SevenNet-0 (machine-learned potential) predicts that wurtzite gallium arsenide (P6_3mc) has a cell volume per atom of 24 Å³/atom. When GaAs (F-43m) is measured, the volume is 22.59 Å³/atom (diffraction).

DFT-PBEsol gives Cs2PbSnBr4Cl2 (I4/mmm) a cell volume per atom of 38 Å³/atom.